| formula | symmetry | case | functional | remark | result | observed |
|---|---|---|---|---|---|---|
| MgCdZn<sub>2</sub>Si<sub>2</sub>O<sub>8</sub> | No. 5 | -0.5% biaxial strain in the (010) plane | GGA-PBEsol | - | electron effective mass m* 0.34 m₀ | - |
| Er<sub>2</sub>Cr<sub>2</sub>Mn<sub>2</sub>Ge<sub>5</sub> | No. 15 | - | GGA-PBE | - | volume per atom 16.6 Å³/atom | - |
| ZnIn<sub>2</sub>S<sub>4</sub> | No. 39 | - | HSE06@PBE | - | calculated energy gap 2.47 eV | ZnIn2S4 (phase not stated): band gap 2.6 eV (single crystal, photoelectric measurements) |
| Pb<sub>4</sub>Sb<sub>2</sub>O | No. 139 | - | GGA-PBEsol | - | E<sub>form</sub> -0.24 eV/atom | - |
| InBNAs | No. 187 | - | PBE+D3(BJ) | - | E<sub>form</sub> 0.51 eV/atom | - |
| AlB<sub>3</sub>N<sub>4</sub> | No. 12 | at 2 GPa | PET-OMAD-S+D3(BJ) (machine-learned potential) | - | volume per atom 8.9 Å³/atom | - |
| ZnB4In | Pmmm | - | SevenNet-0 (machine-learned potential) | doubtful: it relaxed to a cell whose proportions differ from the given one's by over 8% | volume per atom 10.9 Å³/atom | - |
| hexagonal BN | - | - | r2SCAN+rVV10 | - | E − E(P-6m2) 2.74 meV atom⁻¹ | - |
| B1 GaSb | - | - | GGA-PBE | - | volume per atom 24.4 Å³/atom | - |
| Ni | Fm-3m | - | r2SCAN+rVV10 | - | second-order elastic constant C<sub>12</sub> 179.4 GPa; second-order elastic constant C<sub>44</sub> 149.1 GPa; largest local magnetic moment (spin contribution) 0.737 μB; ν<sub>VRH</sub> 0.291; isotropic aggregate V<sub>P</sub> 6.306 km s⁻¹; polycrystalline transverse sound velocity 3.424 km s⁻¹ | C12 147.3 GPa (single crystal, 293 K, adiabatic), C44 124 GPa (298 K), ordered moment 0.6 μB (fcc, for Ni, 0 K, neutron diffraction), Poisson's ratio 0.31 (polycrystal, 295 K), longitudinal speed of sound 6040 m/s (298 K), transverse speed of sound 2.99 km/s (polycrystal, unmagnetized) |
| Cd3SeTe2 | Imm2 | - | HSE03 | - | calculated energy gap 1.09 eV | - |
| ordered Sc<sub>0.8</sub>In<sub>0.2</sub>N | No. 87 | -1.6% biaxial strain in the (100) plane | GGA-PBE | doubtful | energy relative to the unstrained structure 7.967 meV atom⁻¹ | - |